DFT results

In the lab, undoped HfO2 (monoclinic, P21/c) shows a band gap of 6.0 eV (approximate). HSE06@PBE predicts that the point defect Nb_Hf in monoclinic HfO₂ (P2₁/c) (doped with 25% niobium) has a theoretical maximum gap around the Fermi energy of 3.609 eV, a theoretical HOMO-LUMO energy gap ΔEHL of 1.250 eV, a M_tot per cell of 1 μ_B and a maximum local spin moment of 0.677 μ_B. Experiment gives undoped MgSiN2 (Pna21) a band gap of 5.6 eV (X-ray emission and absorption). DFT (LDA) gives Au substituting for Mg in MgSiN2 (R-3m) (1 in 7) a theoretical maximum gap around the Fermi energy of 2.352 eV and a theoretical HOMO-LUMO energy gap ΔEHL of 0.000 eV. Experimentally, TiO2 (TiO2 (B), C2/m) has a band gap of 3.0 eV (n-type). DFT-HSE06 gives the point defect N_O (site 3 of 4) in TiO₂(B) (C2/m) (doped with 3.12% nitrogen) (remark: doubtful) a theoretical maximum gap around the Fermi energy of 2.258 eV. HSE03 predicts that In3GaN4 (P3m1) has a theoretical maximum gap around the Fermi energy of 0.657 eV and a theoretical HOMO-LUMO energy gap ΔEHL of 0.657 eV. DFT-HSE06 gives Se substituting for Cl in Ca2H2ClBr (P4mm) (1 in 4) a theoretical maximum gap around the Fermi energy of 2.821 eV, a theoretical HOMO-LUMO energy gap ΔEHL of 1.009 eV, a M_tot per cell of 0.999 μ_B and a maximum local spin moment of 0.457 μ_B. In the lab, unstrained GaN (wurtzite, P63mc) shows a band gap of 3.44 eV (300 K). DFT-PBE predicts that wurtzite GaN (P63mc) (under +2% of biaxial strain in the (0001) plane) has a theoretical maximum gap around the Fermi energy of 1.707 eV and a theoretical HOMO-LUMO energy gap ΔEHL of 1.707 eV. DFT-PBE predicts that Ge substituting for Sb in Na2AgSb (Cmcm) (25% Ge) has a theoretical maximum gap around the Fermi energy of 0.331 eV and a theoretical HOMO-LUMO energy gap ΔEHL of 0.000 eV. As measured, undoped SiO2 (phase not stated) has a band gap of 9.0 eV (300 K). DFT (LDA) gives the point defect Ga_Si in α-cristobalite SiO₂ (P4₁2₁2) (substituted fraction x = 1/8) (remark: doubtful) a theoretical maximum gap around the Fermi energy of 5.172 eV. DFT-PBE predicts that rhombohedral PbSnSeTe (R3m) has a theoretical maximum gap around the Fermi energy of 0.327 eV and a theoretical HOMO-LUMO energy gap ΔEHL of 0.327 eV. Experiment gives undoped CdZnSe2 (alloy, F-43m) a band gap of 2.1 eV (experimental value quoted from Adachi's 2009 compilation). PBE0@PBE gives Te substituting for Se (next to 3 Cd and 1 Zn) in CdZnSe2 (P3m1) (1 in 16) a theoretical maximum gap around the Fermi energy of 2.037 eV and a theoretical HOMO-LUMO energy gap ΔEHL of 2.037 eV. revTPSS predicts that the neutral point defect v_Bi in a sheet of BiSbSe₃ (35-atom host supercell) has a theoretical maximum gap around the Fermi energy of 0.902 eV and a theoretical HOMO-LUMO energy gap ΔEHL of 0.000 eV. As measured, undoped MgTe (F-43m) has a band gap of 3.5 eV (quoted in the Experimental column of Table 1). HSE06+D3(BJ) gives the point defect Sb_Mg in zinc-blende MgTe (doped with 3.7% antimony) a theoretical maximum gap around the Fermi energy of 1.221 eV, a theoretical HOMO-LUMO energy gap ΔEHL of 0.465 eV, a M_tot per cell of 1 μ_B and a maximum local spin moment of 0.258 μ_B.